r2SCAN run on Li24FeNb7O32 (R3m, No. 160) finished: atomic volume = 9.1 Å3/atom
r2SCAN run on Nd5Te7 (C2/m, No. 12) finished: atomic volume = 35.2 Å3/atom
r2SCAN run on ScAg2Cd (Fm-3m) finished: atomic volume = 18.9 Å3/atom
r2SCAN run on Sr2RuNbO6 (P4/mbm) finished: atomic volume = 12.6 Å3/atom
r2SCAN run on LaIr2GaSi (P4/nmm, No. 129) finished: atomic volume = 18.1 Å3/atom
r²SCANh run on Rb4BiAl(IO3)10 (C2, No. 5) finished: atomic volume = 17.4 Å3/atom
r²SCAN+rVV10 run on Sr4PdBi8 (Pmm2, No. 25) finished: atomic volume = 31.9 Å3/atom
r²SCAN+rVV10 run on LiTiO(AsO4) (Pnma, No. 62) finished: atomic volume = 11.4 Å3/atom
PBEsol run on ThCuIn (F-43m, No. 216) finished: atomic volume = 23.8 Å3/atom
r2SCAN run on Ni25Si9C (P3, No. 143), spin-paired calculation finished: atomic volume = 10.5 Å3/atom
r²SCAN+rVV10 run on MnSb2Se4 (R-3m, No. 166) finished: atomic volume = 25.4 Å3/atom
r²SCAN+rVV10 run on CaZnGa3 (I-4m2, No. 119) finished: atomic volume = 18.8 Å3/atom
r²SCAN+U run on TiV3O9 (C2/m, No. 12) finished: atomic volume = 11.9 Å3/atom
r2SCAN run on Sr5Ta4O15 (P-3m1, No. 164) finished: atomic volume = 13.3 Å3/atom
r2SCAN run on θ-TaN (P-6m2) finished: atomic volume = 10.8 Å3/atom [observed: volume 10.78 Å³/atom (diffraction)]
r²SCAN+rVV10 run on Na3PS4 (I-43m, No. 217), spin-paired calculation finished: atomic volume = 20.7 Å3/atom [observed: Na3PS4 (P-421c): volume 21.44 Å³/atom (300 K, diffraction)]
r2SCAN run on double perovskite Ca2NiOsO6 finished: atomic volume = 11.2 Å3/atom
r²SCAN+D4 run on PtS2 (R-3m) finished: atomic volume = 20.0 Å3/atom [observed: PtS2 (P-3m1): volume 18.26 Å³/atom (diffraction)]
r²SCAN+rVV10 run on Cs2MnBr5 (P4/mmm, No. 123) finished: atomic volume = 36.9 Å3/atom
r2SCAN run on YP3O9 (Cc, No. 9) finished: atomic volume = 14.7 Å3/atom [observed: YP3O9 (P21/m): volume 14.33 Å³/atom (diffraction)]
HSE06 run on AgTa2Te4 (C2/m, No. 12) finished: atomic volume = 25.5 Å3/atom
r2SCAN run on Ta7Nb8C16Po (P-1, No. 2) finished: atomic volume = 11.5 Å3/atom
r²SCANh run on Ca7MgGe16O40 (Cm, No. 8) finished: atomic volume = 10.7 Å3/atom
r2SCAN run on Sc4Ga2O9 (P21/c, No. 14) finished: atomic volume = 11.8 Å3/atom